Crystal & Space group & Case & Functional & Remark & Result & observed \\
\hline
Ga6N3P2As & P3m1 & +1.2% biaxial strain in the (0001) plane & GGA-PBEsol & - & computed energy gap 0.00 eV & - \\
chalcopyrite InLiS$_{2}$ & - & - & PET-OMat-S (machine-learned potential) & without LO-TO splitting & highest-frequency Γ mode without LO–TO splitting 357 cm-1 & InLiS2 (Pna21): highest zone-centre phonon = 400 cm⁻¹ (at room temperature, by infrared reflectivity, on a single crystal) \\
CdGeN$_{2}$ & P3m1 & +1% biaxial strain in the (0001) plane & PET-OMat-S (machine-learned potential) & - & strain energy per atom 1.595 meV atom⁻¹; avg. in-plane stress (+ = tension) 1.745 GPa & - \\
α-AlLi$_{3}$H$_{6}$ & - & +1% uniaxial strain along [0001] & GGA-PBEsol & - & a 7.924 Å; cell parameter along the c axis 9.450 Å; mass per unit volume 1.044 g/cm3; average distance from each atom to its closest neighbor 1.789 Å; shortest bond length from H to its first coordination sphere 1.743 Å; longest center-to-vertex distance in the H coordination polyhedron 2.048 Å & unstrained AlLi3H6 (R-3): density = 1.02 g/cm³; unstrained AlLi3H6 (rhombohedral, R-3): a = 8.071, c = 9.513 Å (powder, hexagonal setting, quoted experimental data) \\